First-principles data

HSE06 run on ordered Zn0.5Hg0.5Se (P-4m2) finished: calculated bandgap energy = 0.9 eV
SCAN+rVV10 run on BaPdAlGa (R3m) finished: calculated bandgap energy = 0.0 eV
HSE06 run on Ta5V (P4/mmm), -1.5% axial strain in the [110] direction finished: calculated bandgap energy = 0.0 eV
r²SCAN run on CsBiSe2 (R3m) finished: calculated bandgap energy = 1.3 eV
HSE06 run on CuNiZn2 (P4/mmm) finished: calculated bandgap energy = 0.0 eV
HSE06 run on ordered CdGe0.5Si0.5AsP (C2) finished: calculated bandgap energy = 1.6 eV
evGW0@r2SCAN run on monoclinic gallium oxide, -2% axial strain in the [010] direction finished: calculated bandgap energy = 4.8 eV; vs lab value: unstrained Ga2O3 (monoclinic, C2/m): band gap 4.9 eV
sX-LDA run on α-bismuth selenide, -1.2% axial strain in the [11-20] direction finished: calculated bandgap energy = 0.6 eV; vs lab value: unstrained Bi2Se3 (tetradymite, R-3m): band gap 0.27 eV (298 K)
HSE06 run on Ca2SiO4 (Fddd) finished: calculated bandgap energy = 6.0 eV
SCAN0 run on yttrium oxyorthogermanate (Cmc2_1), biaxially strained by +1% in the (001) plane finished: calculated bandgap energy = 4.8 eV
HSE06 run on RbK2LaBr6 (R3), at the lattice parameters of RbK2LaI6 finished: calculated bandgap energy = 5.4 eV
HSE06 run on RbNaSc2S4 (P-6m2) finished: calculated bandgap energy = 2.8 eV
LDA run on In3Al2As2Bi3 (Imm2) finished: calculated bandgap energy = 0.0 eV
HSE06 run on calcium fluoroberyllate (I4_1/a), shear strain of +5.4% between the [110] and [001] directions finished: calculated bandgap energy = 10.3 eV
r2SCAN+rVV10 run on Ca2ZnO3 (Immm), at the lattice parameters of Sr2ZnO3 finished: calculated bandgap energy = 1.5 eV
HSE06 run on MgO2 (Pa-3) finished: calculated bandgap energy = 6.3 eV; vs lab value: MgO2 (Pa-3): optical gap 4.41 eV (nanostructure, UV-Vis absorption)
DD-RSH-CAM run on wurtzite aluminum phosphide, at a pressure of 2 GPa finished: calculated bandgap energy = 2.7 eV; vs lab value: AlP (phase not stated) at ambient pressure: band gap 2.45 eV (approximate)
r2SCAN+D3(BJ)-ATM run on ordered In0.6Al0.4Sb0.4As0.6 (R3m), -1% axial strain in the [1-100] direction finished: calculated bandgap energy = 0.0 eV
HSE06 run on Ti5S2Se6Te2 (P3m1) finished: calculated bandgap energy = 0.0 eV
LDA run on ordered Mg1.5Zn0.5SiO4 (Cm), +3% [001] uniaxial strain, lateral dimensions fixed finished: calculated bandgap energy = 3.4 eV
HSE06 run on Ta3Ir (Pm-3n), at the lattice parameters of Mo3Ir finished: calculated bandgap energy = 0.0 eV; vs lab value: unstrained Ta3Ir (A15, Pm-3n): band gap 0 eV (a metal, no gap)
r²SCAN run on Na2YBiTe4 (P2/m) finished: calculated bandgap energy = 1.7 eV
N12-SX run on ordered Zn0.5Hg0.5Se0.75Te0.25 (P3m1), at the lattice parameters of Cd2Hg2Se3Te finished: calculated bandgap energy = 0.3 eV
GW (G0W0@r2SCAN) run on lithium peroxide (C2/m) finished: calculated bandgap energy = 6.4 eV; vs lab value: LiO (P63/mmc): optical gap 3.0 eV (powder, 295 K, UV/Vis diffuse reflectance)
HSE06 run on ZnCuSb2 (Amm2) finished: calculated bandgap energy = 0.0 eV
HSEsol run on Ti2NiAu (P4mm), +2.4% biaxial strain in the (100) plane, other dimensions held finished: calculated bandgap energy = 0.0 eV
HSE06 run on AgRhGeS4 (Imma) finished: calculated bandgap energy = 1.6 eV
HSE12 run on Ag2TeF6 (R-3) finished: calculated bandgap energy = 4.4 eV
vdW-DF-cx run on HfSnS4 (P-3m1), biaxially strained by +0.5% in the (0001) plane finished: calculated bandgap energy = 0.7 eV
HSE06 run on ZnNiSb2 (P-3m1) finished: calculated bandgap energy = 0.0 eV
HSE06 run on YCo2Ge2 (I4/mmm) finished: calculated bandgap energy = 0.0 eV
PBEsol+D3 run on β-cristobalite-type germanium dioxide (I-42d), +3% biaxial strain parallel to (001), zero out-of-plane strain finished: calculated bandgap energy = 3.6 eV; vs lab value: unstrained GeO2 (amorphous): optical gap 5.6 eV (absorption edge, fused glass)